Simulation summary

Within HSE06+BSE, triclinic Si$_{2}$S$_{3}$Se (P-1, #2) (P-1 order with 0% unlike pairs) is found to have an E$_{b}$ (lowest direct exciton) of 1.313 eV and a refractive index n at 589 nm with electron-hole interaction of 2.202. Within SevenNet-0 (machine-learned potential), tetragonal V-Mo-Pd compound VMoPd$_{8}$ (P4/m, #83) is found to have a mean atomic volume of 15 A^3/atom. Ga2SnSi3O11 (P1) (on the lattice of Al2SnSi3O11) was studied in rev-vdW-DF2, where its calculated energy band gap equals 2.3 eV. Within HSE, PbCuSbTe3 (P21/m) (on the lattice of BaCuSbTe3) is found to have an average distance from each atom to its closest neighbor of 2.849 Å and a ⟨d⟩ from the Pb site to its 10 NNs of 3.502 Å. monoclinic NaTlBr$_{2}$Cl$_{2}$ (Cm, #8) was studied in PET-OMat-S+D3(BJ) (machine-learned potential), where its mean atomic volume equals 28 A^3/atom. orthorhombic H$_{5}$NCl$_{2}$ (Imm2, #44) (+3.6% shear strain between [010] and [001]) was studied in HLE17 (remark: doubtful), where its directionally averaged hole effective mass (harmonic mean) equals 5.312 m0. orthorhombic magnesium silicon nitride (at 4 GPa) was studied in HSE, where its calculated energy band gap equals 5.8 eV. Experimentally, MgSiN2 (Pna21) at ambient pressure has a band gap of 5.6 eV (X-ray emission and absorption). Within r2SCAN+rVV10, monoclinic platinum vanadium molybdenum sulfide PtVMoS$_{6}$ (Cm, #8) is found to have a calculated density of 5.541 g/cm^3, an average distance from each atom to its closest neighbor of 2.355 Å, a lattice constant a of 12.36 Å, a unit cell dimension b of 3.323 Å, a lattice parameter c of 8.055 Å and a β (conventional cell) of 104.5 degrees. Within HSE, cubic rubidium potassium cadmium telluride RbKCdTe (F-43m, #216) is found to have a calculated direct band gap of 1.957 eV, a directionally averaged hole effective mass (harmonic mean) of 0.448 m0, a modulus of rigidity (Hill average) of 7.88 GPa, an isotropic Young's modulus in the Voigt–Reuss–Hill (VRH) scheme of 19.81 GPa, a C11 of 21.46 GPa and a C12 of 9.69 GPa. rock-salt BaS (Fm-3m) (+1.6% biaxial strain in the (111) plane) was studied in DFT-LDA, where its mean atomic volume equals 32 A^3/atom. In the lab, unstrained BaS (Fm-3m) shows a volume of 32.58 Å³/atom (diffraction). C9H5N (P-1) (-1.5% biaxial strain in the (001) plane) was studied in rVV10, where its elastic strain energy equals 0.300 meV/atom and its average of the two in-plane principal stresses (tension taken as positive) equals -0.335 GPa. monoclinic Ni-Ag-Cu compound Ni$_{2}$AgCu$_{5}$ (C2/m, #12) (+1% uniaxial strain along [001]) was studied in r²SCAN, where its mean atomic volume equals 12 A^3/atom. orthorhombic MnSnPAs (I2$_{1}$2$_{1}$2$_{1}$, #24) was studied in PET-OMat-S (machine-learned potential) (remark: not the ground state; doubtful: it relaxed to a cell whose proportions differ from the given one's by over 8%), where its lowest zone-center optical phonon frequency (negative if imaginary) equals 60.90 cm^-1. tetragonal Mg$_{2}$SnSiN$_{4}$ (I-42m, #121) (at 1.5 GPa) was studied in HSE, where its mean atomic volume equals 12 A^3/atom. cubic Ta-Ru compound TaRu$_{3}$ (Pm-3m, #221) (on the lattice of VRu3) was studied in HISS, where its DOS within ~0.2 eV of E$_{F}$ equals 0.751 states/eV per atom, its mean Fermi speed equals 6.876 10⁵ m/s, its modulus of rigidity (Hill average) equals 172.6 GPa, its isotropic Young's modulus in the Voigt–Reuss–Hill (VRH) scheme equals 461.3 GPa, its C11 equals 580.0 GPa and its C12 equals 415.1 GPa. tetragonal strontium scandium oxide Sr$_{2}$Sc$_{2}$O$_{5}$ (P4/mmm, #123) was studied in HSE, where its calculated direct band gap equals 3.501 eV. Within SOGGA, La2NiO4 (Cmce) is found to have a DOS within ~0.4 eV of E$_{F}$ of 0.241 states/eV per atom, a spin polarisation in the vicinity of the Fermi level of -36.61 % and a maximum site-projected spin moment of 1.022 μ_B. In experiments on it, the ordered moment is 1.7 μB (for Ni, roughly, by neutron diffraction). Within r²SCAN, CdHgZn4S6 (P3m1) is found to have a directionally averaged hole effective mass (harmonic mean) of 0.563 m0. Within GFN1-xTB (tight binding), hexagonal GaB$_{5}$N$_{4}$P$_{2}$ (P-6m2, #187) is found to have a lowest zone-center optical phonon frequency (negative if imaginary) of -462.1 cm^-1. Within GGA-PBEsol, tetragonal Zr-V-Cu-Ga compound ZrVCu$_{2}$Ga$_{4}$ (P4mm, #99) is found to have a mean atomic volume of 15 A^3/atom. monoclinic Hf$_{5}$TiC$_{2}$N$_{4}$ (C2/m, #12) was studied in BLYP, where its calculated energy band gap equals 0.0 eV. rhombohedral molybdenum cobalt silicide MoCo$_{3}$Si$_{4}$ (R3, #146) was studied in LAK, where its DOS within ~0.2 eV of E$_{F}$ equals 0.659 states/eV per atom. orthorhombic barium calcium magnesium arsenide BaCaMg$_{4}$As$_{4}$ (Cmmm, #65) was studied in SCAN, where its calculated direct band gap equals 1.114 eV. tetragonal Zr-Fe-Ni compound Zr$_{2}$FeNi$_{9}$ (P4/mmm, #123) was studied in GGA-PBEsol, where its lowest zone-center optical phonon frequency (negative if imaginary) equals 100.7 cm^-1.